First-principles data

Q: What does HISS give for SnCuNb (P63/mmc, #194) (remark: doubtful: the run may have ended in a false, metastable or unconverged electronic or spin state)?
A: The frequency of the lowest Γ-point optical mode (negative values denote imaginary frequencies) is -151.7 cm-1.

Q: What does GGA-PBEsol give for In2AuBaGe (I4mm, #107)?
A: The density of electronic states g(E) within roughly 0.2 eV on either side of the Fermi level is 0.338 states/eV per atom, the arithmetic mean of the Voigt and Reuss shear moduli is 25.06 GPa, the VRH Young's modulus is 65.76 GPa, the C11 is 76.65 GPa, the C12 is 44.50 GPa and the C13 is 48.56 GPa.

Q: What does optB88-vdW give for LuOBr (lutetium oxybromide) (P4/nmm, #129)?
A: The theoretical bandgap is 4.20 eV.

Task: estimate the HISS result for Ru2Ga3 (I4/mmm) (+0.75% uniaxial strain along [100]).
Answer: density of electronic states g(E) within roughly 0.2 eV on either side of the Fermi level 0.231 states/eV per atom, strain energy per atom 0.611 meV per atom and uniaxial stress σ (positive in tension) 1.946 GPa

Q: What does PBEsol+DMFT give for InNiLa2C (P4/mmm, #123)?
A: The maximum PM-phase persistent d-shell moment is 0.108 μ_B, the maximum instantaneous local moment of a d shell is 1.096 μ_B and the quasiparticle mass enhancement factor m*/mb is 1.103.

Task: estimate the TM result for Rh3W (P63/mmc, #194).
Answer: theoretical bandgap 0.00 eV

Q: What does r²SCAN give for Cu2CdSiSe4 (Pmn21) (+2.25% shear strain between [100] and [001])?
A: The strain energy per atom is 0.802 meV per atom and the τ is 0.510 GPa.

Task: estimate the LAK result for IrRhZnAl (F-43m).
Answer: density of electronic states g(E) within roughly 0.2 eV on either side of the Fermi level 0.232 states/eV per atom and average Fermi velocity 9.900 10⁵ m/s

Q: What does SCAN0 give for IrAsTe (Pmn21, #31)?
A: The theoretical smallest direct gap is 2.844 eV.

Q: What does r²SCAN give for AlGa2ZnBa (I-4m2, #119) (+2% axial strain in the [001] direction)?
A: The unit cell dimension a is 4.425 Å, the length of lattice vector c is 11.37 Å, the ρ is 5.507 g/cm^3, the mean distance to the closest neighbouring atom is 2.812 Å, the smallest first-neighbour distance of aluminum is 2.662 Å and the maximum distance from Al to its first-shell neighbors is 2.662 Å.

Q: What does r²SCAN+D3(BJ) give for ReTaS3Te (P3m1, #156)?
A: The frequency of the lowest Γ-point optical mode (negative values denote imaginary frequencies) is 27.23 cm-1.

Task: estimate the HSE12 result for CV2 (P-3m1).
Answer: average volume per atom 10.4 Å3/atom
Experimentally, CV2 (Pbcn) has a volume of 10.99 Å³/atom (diffraction).

Task: estimate the r²SCAN result for B2AsP (Pmc21, #26).
Answer: ρ 4.193 g/cm^3, mean distance to the closest neighbouring atom 1.984 Å, mean nearest-neighbour (NN) distance of phosphorus for a coordination number of 4 1.973 Å and mean nearest-neighbour (NN) distance of arsenic for a coordination number of 4 2.062 Å

Q: What does r²SCAN give for Zn4Ag2Au4SrBa (C2/m, #12) (remark: without LO-TO splitting)?
A: The highest Γ-point phonon frequency is 175 cm-1.

Q: What does PET-MAD-S 1.6 (machine-learned potential) give for SnCuSbTe (R3m, #160) (remark: without LO-TO splitting)?
A: The highest Γ-point phonon frequency is 195 cm-1.

Task: estimate the HSE result for Cd3MgS2Se2 (Fmm2, #42).
Answer: theoretical bandgap 2.24 eV

Q: What does TM give for GaRhTiMg (F-43m, #216)?
A: The average volume per atom is 14.8 Å3/atom.

Q: What does PET-OMAD-S (machine-learned potential) give for CaTlSbBr3Cl3 (P1)?
A: The average volume per atom is 33.5 Å3/atom.

Q: What does GGA-PBEsol give for Ti3C2 (R-3c, #167) (in the unit cell of Mo3C2)?
A: The ρ(300 K) is 46.1 μΩ·cm.

Task: estimate the MACE-MPA-0 (machine-learned potential) result for LiIr2 (Fd-3m).
Answer: vL (polycrystal) 3.658 km/s, polycrystalline shear wave velocity 1.741 km/s and θD^el 231.5 K

Task: estimate the GGA-PBEsol result for ordered Hf0.25Ti0.75C (Cmmm, #65).
Answer: B0 259 GPa

Q: What does rev-vdW-DF2 give for NaSrBa2 (F-43m, #216) (in the unit cell of Ba2SrCa)?
A: The density of electronic states g(E) within roughly 0.2 eV on either side of the Fermi level is 1.488 states/eV per atom.

Q: What does r²SCAN give for AlInPSb (R3m, #160)?
A: The frequency of the lowest Γ-point optical mode (negative values denote imaginary frequencies) is 59.90 cm-1, the orientation-averaged phonon thermal conductivity at 300 K is 14.78 W/m-K, the κph(300 K) perpendicular to the c axis is 16.16 W/m-K, the κL along the c axis at 300 K is 12.02 W/m-K and the mean κ_lat of the monoisotopic crystal at T = 300 K is 14.85 W/m-K.

Task: estimate the PET-OMAD-S (machine-learned potential) result for L10 AuCu (P4/mmm) (-1% uniaxial strain along [100]) (remark: without LO-TO splitting).
Answer: highest Γ-point phonon frequency 198 cm-1

Task: estimate the MACE-MPA-0 (machine-learned potential) result for Al3BN2P2 (P3m1, #156).
Answer: C44 54.23 GPa, Hill-averaged Poisson ratio 0.288, empirically estimated Vickers hardness 8.820 GPa, vL (polycrystal) 8.317 km/s, polycrystalline shear wave velocity 4.539 km/s and θD^el 636.1 K

Task: estimate the WC result for Ag2RuSc3 (P4/mmm, #123) (+2% axial strain in the [001] direction).
Answer: density of electronic states g(E) within roughly 0.2 eV on either side of the Fermi level 0.746 states/eV per atom

Task: estimate the r²SCAN result for Zn3SbI3 (Pm).
Answer: hole effective mass (harmonic mean over directions) 0.273 m0

Q: What does WC give for Zn2ZrCd (P4/mmm, #123)?
A: The theoretical bandgap is 0.00 eV.

Q: What does r²SCAN+rVV10 give for 1T-palladium disulfide (in the unit cell of PdSe2)?
A: The density of electronic states g(E) within roughly 0.2 eV on either side of the Fermi level is 0.270 states/eV per atom and the average Fermi velocity is 3.140 10⁵ m/s.

Q: What does LDA (VWN) give for Pt3Se4Te2 (C2/m, #12)?
A: The density of electronic states g(E) within roughly 0.4 eV on either side of the Fermi level is 0.333 states/eV per atom.

Task: estimate the MACE-MPA-0 (machine-learned potential) result for SnSi2 (Imma, #74) ((001) biaxial strain, ε = -2.25%).
Answer: strain energy per atom 6.372 meV per atom and ⟨σ∥⟩ (tension positive) -1.860 GPa

Task: estimate the r²SCAN result for CuTiZr2 (P4/mmm, #123).
Answer: ρ(300 K) 42.6 μΩ·cm